FeCo2Ni3 [P4mm] was studied in MACE-MPA-0 (machine-learned potential), where its volume equals 11.1 Å³ per atom.

Cd2TeSe [P4/mmm] was studied in DFT-PBEsol, where its volume equals 24.8 Å³ per atom.

Sc2GaN3 [I4/mmm] was studied in revTPSS, where its volume equals 11.0 Å³ per atom.

NbS2 (niobium(IV) sulfide) [I41/amd] was studied in PET-MAD-S 1.6 (machine-learned potential), where its volume equals 18.9 Å³ per atom.

ZnCd3Te4 [P-43m] was studied in DFT (LDA), where its volume equals 31.5 Å³ per atom.

Within DFT-PBE, Co [Fm-3m] is found to have a volume of 10.8 Å³ per atom. When Co (Fm-3m) is measured, the volume is 11.13 Å³/atom (diffraction).

Au [Fm-3m] was studied in SevenNet-0 (machine-learned potential), where its volume equals 18.1 Å³ per atom. When it is measured, the volume is 16.96 Å³/atom (diffraction).

Within DFT-PBEsol, Li2ClF [P4/mmm] is found to have a volume of 12.7 Å³ per atom.

Ti2GeO6 [C2] was studied in rigid-ion Morse (force field) (remark: doubtful), where its volume equals 18.5 Å³ per atom.

Cd4TeSe3 [P-43m] was studied in BLYP, where its volume equals 32.4 Å³ per atom.

fcc elemental lithium was studied in DFT-PBE, where its volume equals 20.1 Å³ per atom. Measurements on Li (Fm-3m) find a volume of 21.35 Å³/atom (diffraction).

AlCl3 [C2/m] was studied in PBE+D3(BJ), where its volume equals 22.1 Å³ per atom. In the lab, it shows a volume of 22.09 Å³/atom (diffraction).

Within DFT-PBEsol, PtPdGe2 [Pmc21] is found to have a volume of 16.0 Å³ per atom.

SnGe4Se2Te3 [Cm] was studied in PET-OMat-S (machine-learned potential), where its volume equals 27.7 Å³ per atom.

Within SevenNet-l3i5 (machine-learned potential), Zr4CuHg [P4/mmm] is found to have a volume of 21.2 Å³ per atom.

Within DFT-PBEsol, HfZr3C2Si2 [Pm] is found to have a volume of 14.2 Å³ per atom.